{"compound": "wurtzite-stannite Cu2MgS4Si", "system": "(010) in-plane biaxial strain of -3.6%", "method": "DFT (PBEsol)", "remark": "without LO-TO splitting", "highest Γ-point phonon frequency [1/cm]": 532}
{"compound": "rhombohedral Cd3Mg2Se5", "space_group": "R3m", "system": "shear strain of +3.6% between the [1-100] and [11-20] directions", "method": "PET-OMat-S+D3(BJ) (machine-learned potential)", "E_strain [meV/atom]": 1.900, "shear stress component [GPa]": 0.610}
{"compound": "rhombohedral C4Ge3Ti", "space_group": "R3m", "method": "GFN1-xTB (tight binding)", "ΘD (elastic) [K]": 560.2}
{"compound": "Heusler AlCo2Ta", "system": "uniaxial strain ∥ [110]: -1.5%", "lab value": "unstrained AlCo2Ta (Fm-3m): ordered moment = 0.75 μB (for Co)", "method": "WC", "electronic DOS in a window of about ±0.2 eV centered on the Fermi energy [states/eV per atom]": 0.462, "mean magnitude of the group velocity on the Fermi surface [10⁵ m/s]": 2.810, "spin polarization near the Fermi level [%]": 14.66, "largest local magnetic moment (spin contribution) [μ_B]": 1.001}
{"compound": "Sr2AuP", "space_group": "Fm-3m", "method": "r2SCAN meta-GGA", "avg. NN distance rNN [Å]": 3.255, "unit-cell edge length a [Å]": 7.518, "mean Sr-site bond distance (CN = 8) [Å]": 3.255}
{"compound": "trigonal As2BaO8Zr", "space_group": "P-3", "method": "DFT (PBEsol)", "formation enthalpy [eV per atom]": -2.24}
{"compound": "L10 MnPd", "space_group": "P4/mmm", "system": "+1% uniaxial strain along [001]", "method": "r2SCAN meta-GGA", "mean transverse normal strain [%]": -0.435}
{"compound": "orthorhombic I4Na2Pb", "space_group": "Cmmm", "system": "(001) in-plane biaxial strain of +2.4%", "method": "PET-OMat-S (machine-learned potential)", "atomic volume [A^3/atom]": 42.2}
{"compound": "Ge2PtSe5S", "space_group": "Cm", "method": "rVV10", "atomic volume [A^3/atom]": 22.7}
{"compound": "monoclinic P6Pb2SiZn3", "space_group": "C2", "method": "HSE06 hybrid DFT", "atomic volume [A^3/atom]": 22.1}
{"compound": "hexagonal AlCOSc", "space_group": "P63mc", "method": "PET-MAD-S 1.6 (machine-learned potential)", "directionally averaged lattice thermal conductivity κL at room temperature [W/mK]": 25.16, "basal-plane (⊥ c) lattice thermal conductivity at room temperature [W/mK]": 26.82, "c-axis lattice thermal conductivity at room temperature [W/mK]": 21.85, "mean κ_lat of the monoisotopic crystal at room temperature [W/mK]": 25.18}
{"compound": "monoclinic H4La4S2SeTe", "space_group": "C2/m", "system": "(010) in-plane biaxial strain of +1.5%", "method": "DFT (PBEsol)", "lowest q = 0 optical phonon frequency ν_opt (minus sign if imaginary) [1/cm]": 79.72, "mean clamped-ion dielectric constant": 8.457, "direction-averaged n(0)": 2.908}